{"formula": "monoclinic In7AlP7As", "sg": "No. 6", "xc": "PBEsol", "theoretical width of the largest electronic gap close to E_F [eV]": 0.586, "theoretical energy gap between occupied and unoccupied states [eV]": 0.586}
{"formula": "MgY2Te4", "sg": "I41/amd", "case": "Se substituting for Te, 1 in 16", "xc": "TASK", "theoretical width of the largest electronic gap close to E_F [eV]": 1.883, "theoretical energy gap between occupied and unoccupied states [eV]": 1.883}
{"formula": "hexagonal Sr2H3NO6", "sg": "No. 189", "case": "Ba substitutional on Sr, 1/4 substitution", "xc": "PBEsol", "theoretical width of the largest electronic gap close to E_F [eV]": 2.628, "theoretical energy gap between occupied and unoccupied states [eV]": 2.628}
{"formula": "BaLaNO", "sg": "Pmc21", "case": "neutral Ba vacancy, 32-atom cell", "xc": "r2SCAN0", "theoretical width of the largest electronic gap close to E_F [eV]": 2.179, "theoretical energy gap between occupied and unoccupied states [eV]": 2.179, "net spin magnetization integrated over the cell [Bohr magnetons]": 2, "maximum spin magnetic moment on a single atom [Bohr magnetons]": 0.787}
{"formula": "orthorhombic barium calcium magnesium selenide (BaCa2MgSe4)", "sg": "No. 63", "case": "Cl substitutional on Se (next to 4 Ca), 1/16 substitution", "xc": "r2SCAN", "theoretical width of the largest electronic gap close to E_F [eV]": 2.502, "theoretical energy gap between occupied and unoccupied states [eV]": 0.000}
{"formula": "tetragonal copper gallium tin selenide (CuGaSnSe4)", "sg": "No. 82", "case": "neutral Se vacancy, 35-atom host supercell", "xc": "HSE06", "theoretical width of the largest electronic gap close to E_F [eV]": 1.461, "theoretical energy gap between occupied and unoccupied states [eV]": 1.461, "lab value": "undoped CuGaSnSe4 (tetragonal): band gap = 1.42 eV"}
{"formula": "orthorhombic barium lanthanum copper telluride (BaLaCuTe3)", "sg": "No. 62", "xc": "HSE06", "theoretical width of the largest electronic gap close to E_F [eV]": 1.442, "theoretical energy gap between occupied and unoccupied states [eV]": 1.442}
{"formula": "trigonal barium iridium platinum oxide (BaIrPtO6)", "sg": "No. 149", "case": "neutral native Pt interstitial, 27-atom host supercell", "xc": "B3LYP", "remark": "doubtful", "theoretical width of the largest electronic gap close to E_F [eV]": 0.758}
{"formula": "triclinic vanadium oxide (V5O12)", "sg": "No. 1", "xc": "HSE06", "theoretical width of the largest electronic gap close to E_F [eV]": 2.500, "theoretical energy gap between occupied and unoccupied states [eV]": 2.500, "maximum spin magnetic moment on a single atom [Bohr magnetons]": 0.752}
{"formula": "wadsleyite (Mg2SiO4)", "sg": "Imma", "xc": "DD-RSH-CAM", "theoretical width of the largest electronic gap close to E_F [eV]": 9.033, "theoretical energy gap between occupied and unoccupied states [eV]": 9.033, "lab value": "Mg2SiO4 (forsterite, Pnma): band gap = 7.8 eV"}
{"formula": "trigonal Hf3ZrS6Se2", "sg": "No. 156", "case": "neutral S vacancy (site 3 of 6), 48-atom host supercell", "xc": "HISS", "remark": "doubtful: a hybrid seldom loses a moment, so this one has probably kept a false state from its start", "theoretical width of the largest electronic gap close to E_F [eV]": 1.181, "theoretical energy gap between occupied and unoccupied states [eV]": 0.000, "net spin magnetization integrated over the cell [Bohr magnetons]": 0.000, "maximum spin magnetic moment on a single atom [Bohr magnetons]": 0.043}
{"formula": "beta-K2SO4-type Ba2SiO4", "case": "Se substitutional on Si, 1/4 substitution", "xc": "DD-r2SCANH", "theoretical width of the largest electronic gap close to E_F [eV]": 5.456, "theoretical energy gap between occupied and unoccupied states [eV]": 5.456}
{"formula": "SnGe4SiN8", "sg": "I-4", "case": "neutral Ge vacancy, 28-atom cell", "xc": "DD-RSH-CAM", "theoretical width of the largest electronic gap close to E_F [eV]": 2.390, "theoretical energy gap between occupied and unoccupied states [eV]": 2.390, "net spin magnetization integrated over the cell [Bohr magnetons]": 4, "maximum spin magnetic moment on a single atom [Bohr magnetons]": 0.625}
{"formula": "cubic calcium zirconium selenide (Ca6ZrSe8)", "sg": "No. 225", "case": "neutral Zr-on-Ca antisite, 30-atom host supercell", "xc": "CAM-B3LYP", "remark": "doubtful: the moment doesn't fit the electron count, so bands are partly filled on this k-mesh", "theoretical width of the largest electronic gap close to E_F [eV]": 1.643, "theoretical energy gap between occupied and unoccupied states [eV]": 0.000, "net spin magnetization integrated over the cell [Bohr magnetons]": 1, "maximum spin magnetic moment on a single atom [Bohr magnetons]": 0.748}
{"formula": "triclinic HgZn5S4Se2", "sg": "No. 1", "case": "neutral S vacancy (site 4 of 4), 24-atom host supercell", "xc": "HSE06", "theoretical width of the largest electronic gap close to E_F [eV]": 2.110, "theoretical energy gap between occupied and unoccupied states [eV]": 2.110}
{"formula": "tetragonal cadmium mercury zinc telluride (Cd2HgZnTe4)", "sg": "No. 111", "case": "In substitutional on Hg, 1/4 substitution", "xc": "PBEsol+D3", "theoretical width of the largest electronic gap close to E_F [eV]": 0.301, "theoretical energy gap between occupied and unoccupied states [eV]": 0.000}
{"formula": "tetragonal GeO2", "case": "vanadium substitutional on Ge, 1/8 substitution", "xc": "mTASK", "theoretical width of the largest electronic gap close to E_F [eV]": 1.589, "theoretical energy gap between occupied and unoccupied states [eV]": 1.589, "lab value": "undoped GeO2 (rutile, P42/mnm): band gap = 4.6 eV (single crystal, spectroscopic ellipsometry)"}
{"formula": "triclinic YMnGeO5", "sg": "No. 2", "case": "neutral Mn vacancy (site 1 of 2), 32-atom host supercell", "xc": "r2SCAN+rVV10", "theoretical width of the largest electronic gap close to E_F [eV]": 0.928, "theoretical energy gap between occupied and unoccupied states [eV]": 0.928}
{"formula": "MgAl2O4 spinel", "sg": "No. 227", "xc": "GW (G₀W₀@HSE06)", "theoretical width of the largest electronic gap close to E_F [eV]": 8.600, "theoretical energy gap between occupied and unoccupied states [eV]": 8.600}
{"formula": "Ruddlesden–Popper Ba3Sn2O7", "case": "Ta substitutional on Sn, 1/4 substitution", "xc": "PBEsol", "theoretical width of the largest electronic gap close to E_F [eV]": 2.234, "theoretical energy gap between occupied and unoccupied states [eV]": 0.000}
{"formula": "rhombohedral cadmium mercury zinc selenide (Cd2HgZn2Se5)", "sg": "No. 160", "xc": "HSE06", "theoretical width of the largest electronic gap close to E_F [eV]": 1.067, "theoretical energy gap between occupied and unoccupied states [eV]": 1.067}
{"formula": "hexagonal Bi2Si3O9", "sg": "No. 176", "case": "Re substitutional on Si, 1/6 substitution", "xc": "LDA", "theoretical width of the largest electronic gap close to E_F [eV]": 2.552, "theoretical energy gap between occupied and unoccupied states [eV]": 0.017}
{"formula": "monoclinic MgZnSSe", "sg": "No. 8", "case": "Cu substitutional on Zn (next to 1 S and 3 Se), 1/8 substitution", "xc": "HSE06", "theoretical width of the largest electronic gap close to E_F [eV]": 2.084, "theoretical energy gap between occupied and unoccupied states [eV]": 0.000, "net spin magnetization integrated over the cell [Bohr magnetons]": 1, "maximum spin magnetic moment on a single atom [Bohr magnetons]": 0.302}
{"formula": "trigonal lanthanum fluoride (LaF3)", "sg": "No. 165", "xc": "HSE12s", "theoretical width of the largest electronic gap close to E_F [eV]": 10.65, "theoretical energy gap between occupied and unoccupied states [eV]": 10.65, "lab value": "band gap = 9.7 eV"}
{"formula": "rhombohedral magnesium cadmium zinc telluride (Mg2CdZnTe4)", "sg": "No. 160", "xc": "ωB97X", "theoretical width of the largest electronic gap close to E_F [eV]": 6.281, "theoretical energy gap between occupied and unoccupied states [eV]": 6.281}
{"formula": "triclinic Sr4Ta2PN5", "sg": "No. 1", "case": "intermediate pair", "xc": "HSE06", "theoretical width of the largest electronic gap close to E_F [eV]": 2.438, "theoretical energy gap between occupied and unoccupied states [eV]": 2.438, "pairwise interaction energy ΔE_int (positive = repulsive) [eV]": -0.597}
{"formula": "monoclinic Zn2GeSiN4", "sg": "No. 6", "case": "neutral Zn vacancy (3-fold site), 32-atom host supercell", "xc": "r2SCAN", "theoretical width of the largest electronic gap close to E_F [eV]": 1.492, "theoretical energy gap between occupied and unoccupied states [eV]": 0.048}
{"formula": "cubic silver niobium sulfide (Ag3NbS4)", "sg": "No. 215", "xc": "r2SCAN+D3(BJ)-ATM", "theoretical width of the largest electronic gap close to E_F [eV]": 1.866, "theoretical energy gap between occupied and unoccupied states [eV]": 1.866}
{"formula": "GeSi3", "sg": "P-4m2", "case": "Sn substituting for Si (site 3 of 4), 1 in 24", "xc": "GFN1-xTB (tight binding)", "theoretical width of the largest electronic gap close to E_F [eV]": 0.345, "theoretical energy gap between occupied and unoccupied states [eV]": 0.345}
{"formula": "monoclinic Bi2InSe4I", "sg": "No. 12", "case": "neutral In-on-Bi antisite, 24-atom host supercell", "xc": "PBEsol", "theoretical width of the largest electronic gap close to E_F [eV]": 0.887, "theoretical energy gap between occupied and unoccupied states [eV]": 0.887}
{"formula": "tetragonal indium gallium arsenide (InGa2As3)", "sg": "No. 115", "case": "neutral In-on-Ga antisite (site 2 of 3), 24-atom host supercell", "xc": "HSE06", "theoretical width of the largest electronic gap close to E_F [eV]": 0.897, "theoretical energy gap between occupied and unoccupied states [eV]": 0.897}
{"formula": "SnGe8Si3", "sg": "C2", "case": "Ga substituting for Ge (site 4 of 5), 1 in 24", "xc": "r2SCAN", "theoretical width of the largest electronic gap close to E_F [eV]": 0.404, "theoretical energy gap between occupied and unoccupied states [eV]": 0.000}